| crystal | symmetry | experimental value | method | remark | result |
|---|---|---|---|---|---|
| orthorhombic HfZrOsPdSb2 | No. 25 | - | Meep, on r2SCAN with the gap of HSE06 | - | wire-grid extinction ratio at 365 nm 51.3 dB; wire-grid transmittance at 365 nm 59 % |
| rhombohedral Rb8AuIn11 | No. 167 | - | r2SCAN | - | net magnetic moment 0.00 μB per atom |
| monoclinic BaIr2Si2 | No. 14 | - | r2SCAN | - | volume 20.6 Å³ per atom |
| orthorhombic MgRhBi | No. 62 | - | r2SCAN+rVV10 | - | density 8.95 g/cm³; energy above competing phases 133 meV/atom; cohesive energy 3.63 eV/atom; states at Fermi level 0.52 per eV per atom |
| low tridymite (SiO2) | No. 9 | SiO2 (alpha, P3121): formation enthalpy = -910.94 kJ/mol, or -3.1471 eV/atom (298 K) | r2SCAN | - | formation energy -3.01 eV per atom |
| NaInCl2 | Cm | - | G0W0 from r2SCAN (with r2SCAN's spin-orbit coupling added) | - | computed least direct gap by G0W0 with spin-orbit coupling 4.27 eV; computed excess of the least direct gap over the band gap by G0W0 with spin-orbit coupling 0.24 eV |
| monoclinic Ba4SrFeW2O12 | No. 12 | - | r2SCAN+U | - | shear modulus 50 GPa; Young's modulus 130 GPa |
| orthorhombic PbHfF6 | No. 67 | - | r2SCAN | - | density 7.44 g/cm³; energy above competing phases -15 meV/atom; cohesive energy 5.35 eV/atom |
| CsCuZnTiSe4 | Ama2 | - | HSEsol | - | computed least direct gap 2.62 eV; computed band gap with spin-orbit coupling 2.60 eV; density 4.68 g/cm³; energy above competing phases 20 meV/atom |
| tetragonal CaNi2As2 | No. 139 | - | PBEsol | - | density 6.38 g/cm³; energy above competing phases -34 meV/atom; states at Fermi level 0.47 per eV per atom |
| half-Heusler HfRhBi(100) slab | - | - | r2SCAN+rVV10 | may be polar | surface energy 2.03 J/m² |
| cubic Ca3SnTe4 | No. 221 | - | r2SCAN | - | volume 32.5 Å³ per atom |
| triclinic ordered Hf0.5Ti0.5O2 | No. 2 | Hf0.5Ti0.5O2 (columbite-type (alpha-PbO2), disordered cations, Pbcn): bulk modulus = 147 GPa (ceramic, 300 K, high-pressure x-ray diffraction) | r2SCAN+rVV10 | - | bulk modulus 178 GPa |
| rhombohedral ordered In0.5Al0.5F3(11-26) slab | No. 148 | - | r2SCAN | - | surface energy 0.92 J/m² |
| LiW2O4IBr4 | P-1 | - | r2SCAN+rVV10 | - | net magnetic moment 0.00 μB per atom |
| orthorhombic Sc3Si2Se | No. 59 | - | r2SCAN | - | volume 18.8 Å³ per atom |